Computed values

| Crystal | Space group | System | Method | Remark | Result | measured |
|---|---|---|---|---|---|---|
| Cr3Si-type V₃Pt | - | Pb on the Pt site, 1 in 8 | DFT-r2SCAN | - | energy of substitution 2.86 eV | - |
| Ga₃P₂As | C2/m | neutral Ga vacancy (next to 1 Ga and 3 P), 36-atom cell | RS-DDH | doubtful: a missing or small moment may come from starting with too little spin, or none | net spin magnetisation per cell 0.000 μ_B; largest local spin magnetic moment μ_spin 0.000 μ_B | - |
| Rh2Ni3 | R-3m | (10-11) surface, 8.9 Å film | DFT-PBEsol | - | WF 4.88 eV | - |
| magnesium rhodium germanide MgRh₄Ge₆ | I4̄2m | (001) slab, 9.0 Å film | DFT-r2SCAN | - | average nearest-neighbor distance ⟨dNN⟩ 2.455 Å; slab thickness between the outermost nuclei 8.329 Å; shortest interatomic distance d_min 2.381 Å | - |
| francium copper oxide FrCuO | Cmcm | (100) slab, 9.1 Å film | DFT-HSE06 | - | calculated Eg (direct) 1.530 eV | - |
| CdGa₄P₄S | Cm | - | GAM | - | electron effective mass m* 0.18 m_e | - |
| Sn₃Si₅Ge₈ | R3m | - | BEEF-vdW | - | DOS near EF (about ±0.4 eV) 0.062 states/eV per atom | - |
| Mg3N2 | P63/mmc | (10-10) surface, 12.0 Å film | DFT-HSE06 | - | calculated Eg (direct) 1.260 eV | bulk Mg3N2 (Ia-3): band gap 2.8 eV |
| Co3NiCu3 | R3m | - | MACE-MPA-0 (machine-learned potential) | without LO-TO splitting | highest-frequency Γ mode without LO–TO splitting 254 cm-1 | - |
| Pt₂Al₃ intermetallic | P3̄m1 | Sn on the Al site (11-fold site), 1 in 27 | DFT-r2SCAN | - | a-axis lattice constant 4.229 Å; c 5.200 Å; mean distance between the dopant and its 11 nearest neighbours 2.886 Å; volume change per atom 1.044 % | - |
| Y₆PAs₅ | C2/m | Sr on the Y site (site 1 of 2), 1 in 18 | HISS | - | DOS near EF (about ±0.4 eV) 0.107 states/eV per atom | - |
| Y₄CS₃ | I4/mmm | (100) slab, 5.4 Å film | DFT-HSE06 | - | WF 2.35 eV | - |
| monoclinic EuI₂ | - | (010) slab, 8.1 Å film | DFT-PBEsol | - | γ_surf 0.31 J m⁻² | - |
| Ga₂BiSbO₈ | Cmmm | neutral Ga antisite on the Bi site, 48-atom cell | HISS | doubtful | calculated largest eigenvalue gap in the neighborhood of the Fermi level 2.778 eV | - |
| FeZn intermetallic | P4/mmm | (110) slab, 5.4 Å film | DFT-PBEsol | - | WF 4.46 eV | - |
| magnesium mercury selenide MgHgSe₂ | Pmn2₁ | - | RS-DDH | - | calculated E_gap 1.21 eV | - |
| YNi₄Ga₆ intermetallic | P6̄m2 | neutral Ni vacancy (9-fold site), 33-atom cell | DFT-PBEsol | - | DOS near EF (about ±0.4 eV) 0.383 states/eV per atom | - |
| ZrTiPdIn intermetallic | P4mm | - | PET-MAD-S 1.6 (machine-learned potential) | - | compression modulus 100 GPa | - |
| CsRbMg₂Bi₂ intermetallic | P4mm | neutral Rb vacancy, 24-atom cell | DFT-r2SCAN | - | mean radial displacement of the defect's first coordination shell (positive outward) -0.030 Å; displacement d_max of the most displaced host atom 0.130 Å | - |
| Co₃TeO₆ | R3 | - | HSE12s | not the ground state | largest local spin magnetic moment μ_spin 2.725 μ_B | ordered moment 2.87 μB (for Co, 1.5 K, neutron powder diffraction) |
| ZrMnPt₂ intermetallic | I4̄m2 | - | DFT-PBEsol | - | a-axis lattice constant 3.912 Å; c 8.246 Å; density 14.12 g cm⁻³; average nearest-neighbor distance ⟨dNN⟩ 2.766 Å; shortest interatomic distance d_min 2.766 Å | - |
| InN | F-43m | Ni substituting for In, 12.5% Ni | DFT (LDA) | doubtful: the moment doesn't fit the electron count, so bands are partly filled on this k-mesh | calculated highest occupied to lowest unoccupied eigenvalue gap 0.000 eV | - |
| Ni₄CuAuAl₁₀ intermetallic | C2 | - | OFR2 | - | calculated E_gap 0.00 eV | - |
| Mn2FeCo | I4/mmm | - | DFT-HSE06 | - | calculated E_gap 0.00 eV | - |
| Sr2MnGe2O7 | P-421m | neutral O vacancy (site 1 of 3), 48-atom cell | PBEsol+DMFT | - | largest persistent d-electron local moment in the paramagnet 4.836 μ_B; max. d-shell μ_inst 4.852 μ_B | - |
| Mg₃Cd₃S₄Te₂ | P3m1 | Se on the Te site (next to 1 Cd and 3 Mg), 1 in 8 | RS-DDH | - | calculated largest eigenvalue gap in the neighborhood of the Fermi level 1.197 eV; calculated highest occupied to lowest unoccupied eigenvalue gap 1.197 eV | - |
| sodium thorium fluoride Na₂ThF₆ | P3̄1m | neutral F vacancy, 27-atom cell, from the pure elements | DFT (LDA) | doubtful: it includes the strain energy of another functional's geometry | E_form 6.78 eV | - |
| chromium iron aluminum boride CrFe₂AlB₄ | Pmmm | Ga on the Al site, 1 in 4 | DFT-HSE06 | doubtful: it includes the strain energy of another functional's geometry | energy of substitution 0.81 eV | - |
| Cs₂GeF₂BrCl₃ | Fmm2 | - | DFT-r2SCAN | - | electron effective mass m* 0.72 m_e | - |
| aluminum indium selenide AlIn₃Se₄ | Cm | - | DFT (LDA) | - | volume 27.5 Å3/atom | - |
| TiW3 | Immm | (010) surface, 4.4 Å film | MS-B86bl | - | WF 4.46 eV | - |
| L12 Ni₃Fe | - | Ta on the Ni site, 1 in 24 | DFT-r2SCAN | - | a-axis lattice constant 3.539 Å; mean distance between the dopant and its 12 nearest neighbours 2.563 Å; volume change per atom 2.199 % | - |